First-principles data

| Crystal | Symmetry | Method | Remark | Result | experiment |
|---|---|---|---|---|---|
| vacancy-ordered double perovskite cesium hafnium chloride | - | DD-RSH-CAM with spin-orbit coupling | - | calculated DD-RSH-CAM direct–fundamental gap difference Eg,dir − Eg 0.00 eV | - |
| Li4Pd3Ag | P-6m2 | r2SCAN | - | ρ(300 K) 4.1 μΩ cm | - |
| Ca2Mn4As3P | P-3m1 | r2SCAN+rVV10 | - | max. atomic moment 3.99 μB; magnetic polarization J 0.00 T; magnetic energy difference ΔE = E_other − EFM (lowest-energy other order) -359 meV per magnetic atom | - |
| CuNi4O5 | C2/m | r2SCAN | - | max. atomic moment 1.57 μB; magnetic polarization J 0.00 T; magnetic energy difference ΔE = E_other − EFM (lowest-energy other order) -94 meV per magnetic atom | - |
| RbNbB2O6 | Pmn2_1 | r2SCAN | - | mean atomic volume 14.1 Å³/atom | RbNbB2O6 (Pc): volume 13.71 Å³/atom (diffraction) |
| NaTlCl4 | P4/nbm | r2SCAN | - | mean atomic volume 29.2 Å³/atom | - |
| PbBrF | P4/nmm | r2SCAN+rVV10 | - | magnetic moment 0.00 μ_B/atom | - |
| CaGeTe2 | Pm | r2SCAN's bands fitted to HSE06's (with spin-orbit coupling) | - | HSE06+SOC band gap of the bands used (negative for band overlap) 1.12 eV | - |
| YCuZn | Imm2 | r2SCAN | - | line resistivity at 8 nm linewidth and 300 K (square cross-section, r2SCAN) 40.0 μΩ cm | - |
| BaTiO3 (barium titanate) | P4bm | r2SCAN | - | ρ 5.96 g cm⁻³; cohesive energy 6.46 eV per atom | BaTiO3 (tetragonal, P4mm): density 6000 kg/m³, or 6 g/cm³ |
| ScTaC2 | R-3m | r2SCAN | - | minimum over directions of the r2SCAN phonon-limited resistivity ρ at 300 K 17.91 μΩ cm; r2SCAN electrical resistivity anisotropy ratio (max/min) 1.03; Ziman resistivity ρe-ph at T = 77 K (r²SCAN) 1.74 μΩ cm; relative temperature coefficient of the electron-phonon resistivity, d(ln ρ)/dT, at 300 K 0.48 % per K; Drude momentum relaxation time at T = 300 K calculated with r²SCAN 19.7 fs; intraband plasma energy at the r2SCAN level 3.71 eV | - |
| BaIn2Te4 | I-4 | perturbation theory for the dielectric response (r2SCAN) | - | ε∞ (polaron model input) 7.28 | - |
| ZnAl2SiP4 | P-42m | HSE06 with spin-orbit coupling | - | minimum direct gap minus fundamental gap from HSE06 with spin-orbit coupling 0.11 eV; HSE06 energy gap without minus with spin-orbit interaction 0.01 eV | - |
| TlCNO | Ima2 | HSE06 | - | calculated bandgap energy 2.79 eV | - |
| CaBiI | P2_1/m | r2SCAN+rVV10 | - | mean atomic volume 32.5 Å³/atom | - |
| CdP4 (cadmium tetraphosphide) | P2_1/c | HSE06 | - | calculated bandgap energy 1.03 eV | band gap 1.15 eV (monoclinic, polycrystal, thermal gap from electrical measurements, resistivity and Hall constant) |
| Na4Li3Mo3O12Cl | P-43n | r2SCAN | - | magnetic moment 0.00 μ_B/atom | - |
| NbWO5(ClO2) | P-1 | r2SCAN+rVV10 | - | heat of formation -1.88 eV per atom | - |
| CsY(CN2)F2 | P4/nmm | r2SCAN | - | heat of formation -2.19 eV per atom | - |
| GeB2O5 | P3_221 | r2SCAN | - | heat of formation -2.23 eV per atom | - |
| AgNO3·H2O | C2 | r2SCAN+D4 | - | magnetic moment 0.00 μ_B/atom | - |
| PoS2 | P-3m1 | r2SCAN+D4, averaged at 300 K | - | ⟨mh*⟩ 0.66 m0 | - |
| MgGe2As2S2 | P-3m1 | r2SCAN+rVV10 | - | mean atomic volume 22.4 Å³/atom | - |
| Pt5AlP | P4/mmm | PBEsol | - | lowest principal resistivity ρ_min at 300 K (phonon scattering only) 14.90 μΩ cm; resistivity anisotropy ρ_max/ρ_min 1.57; electron-phonon resistivity at 77 K in the Ziman approximation 3.94 μΩ cm; relative temperature coefficient of the electron-phonon resistivity, d(ln ρ)/dT, at 300 K 0.35 % per K; electron momentum relaxation time at 300 K (Drude model) 27.6 fs; Drude plasma frequency ωp from PBEsol 3.00 eV | - |
| BaSrSi4 | P6/mmm | r2SCAN | - | magnetic moment 0.00 μ_B/atom | - |
| KBaTa2O6 | Fm-3m | r2SCAN | - | minimum plasma energy over polarizations 3.95 eV; solar absorption efficiency of a flat surface 48 %; plasmonic quality factor −ε1/ε2 at 633 nm 0.00; reflectance R at λ = 633 nm 9 %; visible light transmittance of a film 10 nm thick 98 %; ΔR between polarizations at 633 nm 0 points | - |
| NaCu3Sb5 | P6/mmm | r2SCAN | - | ρ 6.33 g cm⁻³; signed distance to the hull of all other phases (positive above) 174 meV atom⁻¹; electronic density of states at the Fermi level N(EF) 0.45 per eV per atom | - |
| SrZnSnS4 | Ama2 | r2SCAN+rVV10 | - | magnetic moment 0.00 μ_B/atom | - |
| PdSeO3 (palladium selenite) | P2_1/m | r2SCAN+rVV10 | - | mean atomic volume 15.0 Å³/atom | volume 15.14 Å³/atom (193 K, diffraction) |
| KYTe2 | R-3m | r2SCAN+rVV10 with independent particles and HSE06's gap, where absorption reaches 1 per μm | by direct transitions alone, 1.05 eV above the indirect gap | photon energy at which the absorption coefficient reaches 1 μm⁻¹ 3.02 eV | - |
| YTaO4 | Cmc21 | r2SCAN | - | optical dielectric constant 4.42; frequency of the softest optical mode at the Brillouin-zone center 72 cm^-1; highest optical phonon frequency for q → 0 including the nonanalytic term 933 cm^-1; mean polar phonon frequency 162 cm^-1; phonon contribution to the static relative permittivity 25.5 | - |
| Zr3O4F4 | P-43m | r2SCAN | - | magnetic moment 0.00 μ_B/atom | - |